Simulation summary

RbAlAsH (space group P6₃mc) (in the unit cell of RbAlPH) was studied in HSEsol, where its theoretical smallest direct gap equals 3.149 eV and its hole mass (harmonic mean over directions) equals 0.347 m_e. Within DFT (PBEsol), Hf₂FePdP₂ (space group P4̄m2) is found to have a theoretical smallest direct gap of 1.315 eV. C₂H₆N₁₀S₂ (space group P1̄) was studied in HSE06+D3(BJ), where its theoretical smallest direct gap equals 3.476 eV. Within hybrid DFT (HSE06), Ba₃RhC₃N₃ (space group P6₃/m) (under uniaxial strain of -0.8% in the [112̄0] direction) is found to have a theoretical smallest direct gap of 1.570 eV. Ba₂ZrTiN₄ (space group P4mm) was studied in hybrid DFT (HSE06), where its theoretical smallest direct gap equals 1.956 eV. CaMgHg₂Zn₃S₇ (space group Cm) was studied in hybrid DFT (HSE06), where its theoretical smallest direct gap equals 2.395 eV. Within HSE06+D3, La₂SnBr₂ (space group R3̄m) (under biaxial strain of +2% in the (0001) plane) is found to have a theoretical smallest direct gap of 1.002 eV, an energy relative to the unstrained cell of 5.920 meV/atom and a mean in-plane stress, positive in tension of 1.319 GPa. Ti3PtS6Se2 (space group P3m1) (on the lattice of Sn3PtS6Se2) was studied in HLE17, where its theoretical smallest direct gap equals 0.247 eV. A sheet of Sn2SeTe was studied in hybrid DFT (HSE06), where its theoretical smallest direct gap equals 0.738 eV. Within revPBE0, ordered In₀.₂Ga₀.₈P (space group Cm) is found to have a theoretical smallest direct gap of 3.031 eV. PtSe2 (space group P21/c) was studied in hybrid DFT (HSE06), where its theoretical smallest direct gap equals 1.996 eV. Within GW (G0W0 from PBEsol), SrAl2HfO6 (space group R32) is found to have a theoretical smallest direct gap of 5.519 eV. Within hybrid DFT (HSE06), La4PdO7 (space group C2/m) is found to have a theoretical smallest direct gap of 2.588 eV. RuCu₂O₂F₄ (space group C2/m) (in the unit cell of RuAg₂O₂F₄) was studied in SOGGA11-X, where its theoretical smallest direct gap equals 2.968 eV and its median energy of the optical transitions equals 3.943 eV. BaZn₂As₂ (space group P3̄m1) (under biaxial strain of -2% in the (0001) plane) was studied in TPSSh, where its theoretical smallest direct gap equals 1.078 eV and its median energy of the optical transitions equals 3.957 eV. ordered HfSe₁.₂₅S₀.₇₅ (space group Pm) (Pm-ordered, unlike-pair fraction 50%) was studied in AK13, where its theoretical smallest direct gap equals 1.240 eV. CaRhO6Br (space group P312) (-1.2% biaxial strain in the (0001) plane) was studied in hybrid DFT (HSE06), where its theoretical smallest direct gap equals 2.922 eV, its energy relative to the unstrained cell equals 4.471 meV/atom and its mean in-plane stress, positive in tension equals -4.592 GPa. In the lab, Li3VO4 (Pmn21) shows an optical gap of 3.87 eV (single crystal, UV-visible transmission edge). Within hybrid DFT (HSE06), Li₃VO₄ (lithium orthovanadate) (space group P2/c) is found to have a theoretical smallest direct gap of 3.860 eV and a hole mass (harmonic mean over directions) of 1.363 m_e. Within hybrid DFT (HSE06), Ag₃InGa₂Se₆ (space group I4̄) is found to have a theoretical smallest direct gap of 1.237 eV. Within HSE06+D3(BJ), C₅H₄N₂O₃Se₂ (space group P1̄) is found to have a theoretical smallest direct gap of 3.308 eV. C6H4F8N2O6 (space group P-1) (+1.6% biaxial strain in the (100) plane) was studied in HSE06+D3, where its theoretical smallest direct gap equals 6.411 eV, its energy relative to the unstrained cell equals -0.280 meV/atom and its mean in-plane stress, positive in tension equals 0.384 GPa. Experiment gives CdTe (F-43m) a band gap of 1.44 eV (β, 300 K). zinc-blende CdTe (space group F-43m) was studied in GW (G0W0 from PBE), where its theoretical smallest direct gap equals 1.352 eV. K₂BaSnI₆ (space group R3) (at a pressure of 1 GPa) was studied in hybrid DFT (HSE06), where its theoretical smallest direct gap equals 3.656 eV. C₂Cl₄N₃P (space group Cmcm) (under uniaxial strain of -2% in the [001] direction) was studied in DD-r²SCANH, where its theoretical smallest direct gap equals 6.896 eV.